Q: What does PBE0 give for YPtSb [F-43m] (on the r2SCAN structure)?
A: The calculated Eg (direct) is 1.38 eV.
Experimentally, it has a band gap of 0.16 eV (high-temperature resistivity).

Q: What does B3LYP give for trigonal manganese(II) iodide [P-3m1, #164] (remark: it relaxed far from the starting structure)?
A: The calculated Eg (direct) is 3.94 eV.
As measured, MnI2 (P-3m1) has a band gap of 4.4 eV (film, 1 layer, scanning tunnelling microscopy and spectroscopy).